DFT results

When copper rhodium tin sulfide (CuRhSnS4) [Imma] is calculated with r2SCAN, the total magnetic moment per atom is 0.0 μ_B/atom.

In experiments on KAg2SbS4 (I-42m), the volume is 25.01 Å³/atom (diffraction). We ran r2SCAN on KAg2SbS4 [I-42m] and found that its V/N is 25 Å^3/atom.

In experiments on LuOBr (P4/nmm), the volume is 19.73 Å³/atom (293 K, diffraction). When LuOBr [P4/nmm] is calculated with r2SCAN+rVV10, the V/N is 19 Å^3/atom.

We ran HSE06 on KLaTe2 [R-3m] and found that its calculated minimum direct energy gap is 2.81 eV.